First-principles data

rhombohedral PtNi in R-3m, ferromagnetic by SCAN (remark: doubtful: it includes the strain energy of another functional's geometry) -> formation enthalpy -0.07 eV atom⁻¹ [measured: PtNi (P4/mmm): formation enthalpy -19 kJ/mol (298 K, calorimetry)]
monoclinic VTi$_3$B$_4$ in Pm by DFT-PBE -> formation enthalpy -0.83 eV atom⁻¹
GeSb$_2$STe$_3$, nanosheet by GLLB-SC -> CBM effective mass 0.13 m₀
orthorhombic MgCaF$_4$ in Cmmm by GW (G₀W₀@PBE) -> computed direct band gap 10.53 eV
rhombohedral ordered Cd$_{0.2}$Mg$_{0.8}$S in R3m by DFT-PBEsol -> crystallographic density D$_x$ 2.671 g/cm^3, average nearest-neighbor distance 2.453 Å, lattice constant a 4.029 Å, c-axis length 49.07 Å, ⟨d$_{NN}$⟩ (Mg site, 4-fold coordination) 2.452 Å
rhombohedral ordered In$_{0.8}$Al$_{0.2}$P in R3m, -2% (0001) biaxial strain by DFT (LDA) -> E$_{strain}$ 9.428 meV per atom, mean in-plane normal stress in the tension-positive convention -3.243 GPa
hexagonal CdSe in P6$_3$/mmc by DFT (r2SCAN) -> crystallographic density D$_x$ 6.806 g/cm^3, average nearest-neighbor distance 2.858 Å, lattice constant a 4.022 Å, c-axis length 6.667 Å, shortest Cd nearest-neighbor distance 2.858 Å [measured: CdSe (P63mc): density 5.74 g/cm³ (300 K)]
tetragonal Ga$_2$NiCo$_8$Sm in I4$_1$/amd by DFT-PBE -> volume 13.0 Å3/atom
FeCo in Imma by DFT-PBE -> computed bandgap energy 0.00 eV [measured: FeCo (phase not stated): band gap 0 eV (metallic, no gap)]
SrTaNO2 in Pmm2 by DFT-PBEsol -> formation enthalpy -2.44 eV atom⁻¹
monoclinic Sn$_2$Cu$_3$Ag$_3$ in Pm, +1.5% (001) biaxial strain by DFT-PBEsol -> first-shell Sn bond distance (max.) 3.032 Å, ε$_⊥$ (normal to the (001) plane) -1.298 %
rhombohedral AlTi$_3$N$_4$ in R-3m by DFT (LDA) -> volume 8.9 Å3/atom